Within PBEsol, TiNb3Co4 (space group P4/mmm) (+2% biaxial strain in the (001) plane) is found to have a net spin moment of 0.61 μ_B/atom.
monoclinic Sn<sub>3</sub>GeO<sub>8</sub> (space group P2) was studied in rigid-ion Morse (force field), where its cell volume per atom equals 11.2 Å³/atom.
Within HSE06@PBE, cubic BaSrZr<sub>2</sub>O<sub>6</sub> (space group Fm-3m) (under 8 GPa pressure) is found to have a calculated band gap of 5.24 eV.
monoclinic GeSiN<sub>2</sub>O (space group Cm) (-1% biaxial strain parallel to (001)) was studied in PBEsol (remark: doubtful), where its hole effective mass (harmonic mean over directions) equals 3.056 m₀.
tetragonal Na<sub>3</sub>NbO<sub>8</sub> (space group I-42m) (-1% biaxial strain parallel to (001)) was studied in PW91, where its hole effective mass (harmonic mean over directions) equals 5.896 m₀.
Within MEAM (force field), orthorhombic FeCoNi (space group Imm2) (-2% strain applied along the [100] axis) is found to have a cell volume per atom of 11.3 Å³/atom.
Within PET-OMAD-S (machine-learned potential), tetragonal Cs<sub>2</sub>AuSbCl<sub>6</sub> (space group P4/mmm) (under 2 GPa pressure) is found to have a cell volume per atom of 28.2 Å³/atom.
Within PBEsol, monoclinic Ga<sub>2</sub>Al<sub>3</sub>NP<sub>4</sub> (space group Cm) (-1.5% biaxial strain in (100), no Poisson relaxation) is found to have an E(ε) − E(0) of 6.292 meV per atom and an average in-plane stress (tensile positive) of -3.817 GPa.
monoclinic Si<sub>7</sub>C (space group C2/m) (+1.5% biaxial strain parallel to (001)) was studied in r2SCAN, where its near-Fermi-level density of states (DOS, window half-width ≈ 0.4 eV) equals 0.063 states/eV per atom, its E(ε) − E(0) equals 5.843 meV per atom and its average in-plane stress (tensile positive) equals 3.497 GPa.
rhombohedral Y<sub>2</sub>PtSnO<sub>6</sub> (space group R-3) (using the La<sub>2</sub>PtSnO<sub>6</sub> cell parameters) was studied in PBEsol, where its near-Fermi-level density of states (DOS, window half-width ≈ 0.2 eV) equals 0.642 states/eV per atom.
Within PBE, TaVCN (space group R3m) (remark: doubtful: it includes the strain energy of another functional's geometry) is found to have a formation energy of -0.89 eV/atom.
Within PBE, ZnSnO3 (space group Ibam) is found to have a calculated smallest direct gap of 1.431 eV. In the lab, ZnSnO3 (R-3) shows an optical gap of 3.7 eV (at an unstated temperature, by optical absorption).
Within PBE, orthorhombic Al<sub>4</sub>NP<sub>2</sub>As (space group Amm2) (under 8 GPa pressure) is found to have a cell volume per atom of 17.1 Å³/atom.
Fe3Pd4Ni2Si3 (space group P-3m1) (on the lattice of Fe3Co4Ni2Si3) was studied in PBE, where its spin polarization P close to the Fermi level equals -46.94 % and its highest spin magnetic moment among all atomic sites equals 2.140 Bohr magnetons.
Within r2SCAN, hexagonal niobium monophosphide (space group P-6m2) is found to have a c<sub>33</sub> of 408.5 GPa and a c<sub>44</sub> of 184.1 GPa.
orthorhombic HfTi<sub>2</sub>SiO<sub>8</sub> (space group Pmmm) was studied in SevenNet-l3i5 (machine-learned potential) (remark: without LO-TO splitting), where its highest-frequency Γ mode without LO–TO splitting equals 863 1/cm.